ScBi2SbTe6 in R3m, no. 160 by PBE+D3(BJ) -> formation energy -0.43 eV/atom
CoAlNi in P3m1, no. 156 by SevenNet-0 (machine-learned potential) -> formation energy -0.18 eV/atom
HfTiS4 in I41/amd, no. 141 by WC (remark: doubtful: it includes the strain energy of another functional's geometry) -> formation energy -1.23 eV/atom
TeSe5 in C2 by PBE+D3(BJ) -> formation energy 0.00 eV/atom
CrMnBi2 in P-3m1, no. 164 by PET-OMat-S (machine-learned potential) -> formation energy 0.30 eV/atom
PbGe2SeTe2 in P3m1 by r²SCAN -> formation energy -0.22 eV/atom
ScInN2 in C2/m, no. 12 by MACE-MPA-0 (machine-learned potential) -> formation energy -0.81 eV/atom
TiVO4 in Cmmm, no. 65 by PBEsol -> formation energy -2.76 eV/atom
CdMnS2 in Cm, no. 8 by rSCAN (remark: doubtful: it includes the strain energy of another functional's geometry) -> formation energy -0.95 eV/atom
RbCdBr3 in Pm-3m by PBEsol -> formation energy -1.33 eV/atom; vs measured: RbCdBr3 (Pnma): formation enthalpy = -727 kJ/mol (by solution calorimetry)
ScBN2 in Pmma, no. 51 by LDA (remark: doubtful: it includes the strain energy of another functional's geometry) -> formation energy -1.36 eV/atom
anti-Ruddlesden-Popper Sr4Sb2O in I4/mmm, no. 139 by PBE -> formation energy -1.58 eV/atom
ScPd in Pm-3m by PBE -> formation energy -0.93 eV/atom; vs measured: formation enthalpy = -179 kJ/mol, or -0.926 eV/atom
CaAl2HfO6 in P4/mmm, no. 123 by PBEsol -> formation energy -3.05 eV/atom
CaSrSn2Se6 in Imm2, no. 44 by PBEsol -> formation energy -0.85 eV/atom
Mg4SSe2Te in Cm, no. 8 by PBEsol -> formation energy -1.15 eV/atom
AlB5As6 in P-62m by rVV10 -> formation energy 0.43 eV/atom
BiNbO4 in Cmmm, no. 65 by LAK (remark: doubtful: it includes the strain energy of another functional's geometry) -> formation energy -2.22 eV/atom
Cd4Se3Te in P4/mmm, no. 123 by r²SCAN (remark: doubtful: it includes the strain energy of another functional's geometry) -> formation energy -0.56 eV/atom
ZB GaAs by revPBE+D3(BJ) -> formation energy -0.28 eV/atom; vs measured: formation enthalpy = -71 kJ/mol (298 K)
Cd3SeTe2 in P3m1, no. 156 by SCAN (remark: doubtful: it includes the strain energy of another functional's geometry) -> formation energy -0.53 eV/atom
Na4SbVAs4 in I222, no. 23 by PET-MAD-S 1.6 (machine-learned potential) -> formation energy -0.41 eV/atom
RbFeZr2O6 in Amm2, no. 38 by r²SCAN (remark: not the ground state; doubtful: it includes the strain energy of another functional's geometry) -> formation energy -2.67 eV/atom
WMoO4 in Cmmm by RPBE (remark: doubtful: it includes the strain energy of another functional's geometry) -> formation energy -1.69 eV/atom
AuInCl4 in R-3m, no. 166 by LDA (remark: doubtful: it includes the strain energy of another functional's geometry) -> formation energy -0.69 eV/atom
4H-SnS2 in P63mc by LDA (remark: doubtful: it includes the strain energy of another functional's geometry) -> formation energy -0.52 eV/atom; vs measured: SnS2 (berndtite, P-3m1): formation enthalpy = -36.7 kcal/mol
Ba3Si2 in P43212, no. 96 by PBEsol (remark: doubtful: it includes the strain energy of another functional's geometry) -> formation energy -0.44 eV/atom
BiScO3 in Pm-3m by LAK (remark: doubtful: it includes the strain energy of another functional's geometry) -> formation energy -2.26 eV/atom
YCl3, two-dimensional structure by SevenNet-0 (machine-learned potential) -> formation energy -2.39 eV/atom
TiHf2NbSi8 in Pmm2, no. 25 by r²SCAN -> formation energy -0.50 eV/atom
Hg2SSe in P3m1, no. 156 by PBE -> formation energy -0.15 eV/atom
WSi in Cmmm, no. 65 by optB88-vdW -> formation energy 0.30 eV/atom